First-principles data

| Formula | Symmetry | Case | Method | Calculated energy band gap [eV] | experiment |
|---|---|---|---|---|---|
| GaAlIn2Te2Se2 | P1 | - | HSE06 hybrid DFT | 1.04 | - |
| Zn3MgO4 | I-42m | uniaxially strained by +1% along [100], zero transverse strain | r2SCAN meta-GGA | 1.81 | Zn3MgO4 (alloy, P63mc): band gap = 3.83 eV (film, optical absorption) |
| BiKRbCs | F-43m | using the CsRbKSb cell parameters | TASK | 2.55 | - |
| ZnP2 (zinc diphosphide) | P-3m1 | using the HgP2 cell parameters | HSE06 hybrid DFT | 0.00 | unstrained ZnP2 (P41212): band gap = 2.21 eV (optical spectra) |
| LaCuAs | P63/mmc | - | HSE06 hybrid DFT | 0.00 | - |
| Ga6P2AsSb3 | P3m1 | uniaxially strained by +3.6% along [0001], zero transverse strain | DFT (PBEsol) | 0.00 | - |
| Ag2CdGeS4 | I-4 | on the lattice of Ag2ZnGeS4 | HSE06 hybrid DFT | 2.10 | unstrained Ag2CdGeS4 (orthorhombic): band gap = 2.32 eV |
| K4CaSnSe2Te2 | Pm | - | HSE06 hybrid DFT | 1.71 | - |